Compound  Space group  System  expt.  Method  Remark  Result
PbO  P4/nmm  -  volume 19.67 Å³/atom (182 K, diffraction)  rev-vdW-DF2  -  atomic volume 20.5 Å³ per atom
trigonal Ga8As7Sb  P3m1  Al dopant on a Ga site (site 8 of 8), 4.17% Al  -  PBEsol  -  calculated HOMO-LUMO energy gap ΔE_HL 0.000 eV
Zr2NbAg  -  film, in (110) orientation,, about 7 Å thick, with Au for the outermost Ag  -  r2SCAN  -  calculated energy gap 0.00 eV
Ta3Nb3W  Cm  -  -  r2SCAN  -  atomic volume 17.7 Å³ per atom
trigonal In6Ga6PN9As2  P3m1  middle pair  -  r2SCAN  -  a-axis length 7.062 angstrom; lattice parameter c 17.67 angstrom; minimum P–P separation 5.038 angstrom
tetragonal HfTi2Al4  I4/mmm  -  -  PBEsol+DMFT  -  highest long-lived on-site d-electron moment in the paramagnetic (PM) phase 0.256 μB; largest instantaneous d-shell magnetic moment 1.663 μB; mass enhancement m*/m 1.177
full-Heusler ScAu2Al  -  neutral missing Al atom, 32-atom cell, from the pure elements  -  PBEsol  doubtful  E_f 1.99 eV
tetragonal BaRuZnP  P4/nmm  (100)-oriented surface, 5.9 Å film  -  optB88-vdW  -  electronic density of states near the Fermi level (within about 0.2 eV) 0.658 states/eV per atom
tetragonal LiCdPSe4  I-4  Mg dopant on a Li site, 1 in 5  -  r2SCAN  -  a-axis length 6.273 angstrom; lattice parameter c 9.666 angstrom; average distance from the dopant site to its 4 nearest neighbors 2.591 angstrom; relative change in volume per atom -0.170 %
tetragonal La2AgZn3Ga4  P-4m2  neutral missing Zn atom (5-fold site), 30-atom cell  -  PBEsol  -  electronic density of states near the Fermi level (within about 0.4 eV) 0.473 states/eV per atom
monoclinic Mn3Rh2Se8  C2/m  -  -  HSE06  not the ground state  atomic volume 22.4 Å³ per atom
tetragonal Ru2Pd2SbAs  P-4m2  -  -  r2SCAN  -  calculated energy gap 0.00 eV
Cd4HgTe5  I-4m2  (100) surface, 4.6 Å film  -  r2SCAN  -  EA 3.62 eV
tetragonal Hf4Mn2Ir4NiPtAl4  I-42m  -  -  vdW-DF3-opt1  -  calculated energy gap 0.00 eV
cubic RuPdSb  F-43m  -  -  optB86b-vdW  -  electronic density of states near the Fermi level (within about 0.4 eV) 0.611 states/eV per atom
monoclinic Cs5H4Br  C2/m  neutral missing H atom (site 1 of 2), 30-atom cell  -  PBEsol+D3(BJ)  -  calculated widest band gap in the vicinity of the Fermi level 2.242 eV; calculated HOMO-LUMO energy gap ΔE_HL 0.283 eV
CaSe2O5  C2/c  neutral O vacancy (site 3 of 3), 32-atom cell, from the pure elements  -  MACE-MPA-0 (machine-learned potential)  -  E_f 2.37 eV
orthorhombic MgZn3Si2O8  Imm2  neutral missing O atom (next to 1 Mg, 1 Si and 2 Zn), 28-atom cell  -  vdW-DF-cx  -  calculated widest band gap in the vicinity of the Fermi level 1.292 eV; calculated HOMO-LUMO energy gap ΔE_HL 1.292 eV
tetragonal Rh3PtAl4  P4/mmm  neutral Pt-on-Al antisite defect (next to 8 Rh), 32-atom cell, from the pure elements  -  HSE06  doubtful: it includes the strain energy of another functional's geometry  E_f 2.92 eV
tetragonal MgPd4Zn3  P4/mmm  neutral Pd-on-Zn antisite defect (site 2 of 3), 32-atom cell, from the pure elements  -  SevenNet-l3i5 (machine-learned potential)  -  E_f 0.21 eV
tetragonal Nb2PdSi2  P4/mbm  (100)-oriented surface, 12.8 Å film  -  r2SCAN  -  work function Φ 3.76 eV
CrB-type NbB  Cmcm  Al substituting for B, 1 in 14  -  r2SCAN  -  energy of substitution 2.60 eV
monoclinic CdZn3S2Se2  Cm  (010)-oriented surface, 7.9 Å film  -  SOGGA  -  E_vac − E_VBM 5.80 eV
Ba3CaRu4O12  Amm2  -  -  SevenNet-0 (machine-learned potential)  -  atomic volume 13.1 Å³ per atom